| Crystal | Symmetry | Functional | Result | observed |
|---|---|---|---|---|
| CeGa2 | P6/mmm | r2SCAN | largest local moment 0.94 μB; spontaneous magnetization 0.18 T; absolute value of the spin polarization at EF 64 %; ferromagnetic stabilization energy relative to the lowest competing magnetic order 5 meV per magnetic atom | saturation moment per atom = 0.4667 μB |
| HgAl2S4 | I-4 | r2SCAN | magnetic moment 0.00 μ_B/atom | - |